Simulation summary

KVCl6 in F-43m | r²SCAN | volume: 28.2 Å³/atom
H in Pa-3, at 2 GPa | rVV10 (remark: doubtful: two programs disagree under rVV10) | volume: 7.0 Å³/atom
BiSbAlS4Cl in Cm | r²SCAN+D3(BJ) | volume: 22.2 Å³/atom
NbTe3Se8 in C2/m | rVV10 | volume: 27.5 Å³/atom
Co2CuIn in P4/mmm | PBEsol (remark: doubtful: it relaxed to a cell whose proportions differ from the given one's by over 8%) | volume: 12.8 Å³/atom
L10 MnPd in P4/mmm, -0.5% biaxial strain in the (001) plane | HSE06 | volume: 15.4 Å³/atom [lab value: unstrained MnPd (P4/mmm): volume = 14.84 Å³/atom (diffraction)]
ordered Mg0.75Hg0.25S in Cmmm | PET-OMat-S (machine-learned potential) | volume: 19.0 Å³/atom
NaMgAsO4 in I-4, at 10 GPa | r²SCAN | volume: 12.7 Å³/atom
In2Ga5N4As3 in Cm | r²SCAN | volume: 16.7 Å³/atom
Al2Ga4PAs5 in Pmm2 | HSE06 | volume: 22.5 Å³/atom
N in P-1, at 2 GPa | LDA | volume: 13.8 Å³/atom
SrTe in P6_3/mmc | PBEsol | volume: 36.6 Å³/atom
SrAu2Al2 in I4/mmm | rev-vdW-DF2 | volume: 21.6 Å³/atom
ordered Sr1.5Ca0.5Mg in P4/mmm | PBEsol | volume: 38.9 Å³/atom
Au2AgCu in Cmmm | HSE06 | volume: 16.3 Å³/atom
IrZn2 in Fm-3m | SevenNet-0 (machine-learned potential) | volume: 17.8 Å³/atom
ordered NaInS1.5Se0.5 in C2 | HSE06 | volume: 27.7 Å³/atom
wolframite InTaO4, +1% uniaxial strain along [010] | PET-MAD-S 1.6 (machine-learned potential) | volume: 12.1 Å³/atom [lab value: unstrained InTaO4 (P2/c): volume = 11.98 Å³/atom (diffraction)]
Ag2CdGeSe4 in I-4 | PBEsol | volume: 25.7 Å³/atom
V5Zn in Cmmm | PET-OMAD-S (machine-learned potential) | volume: 13.0 Å³/atom
CaBi in P6_3/mmc, -1.6% biaxial strain in the (0001) plane | PET-OMat-S (machine-learned potential) | volume: 34.2 Å³/atom
BaCa2Zn2 in Cmmm | MACE-MPA-0 (machine-learned potential) (remark: doubtful: it relaxed to a cell whose proportions differ from the given one's by over 8%) | volume: 33.0 Å³/atom
TlAsF4 in C2 | LDA | volume: 17.0 Å³/atom
Mo2NiRh in Cmmm | PBEsol | volume: 13.6 Å³/atom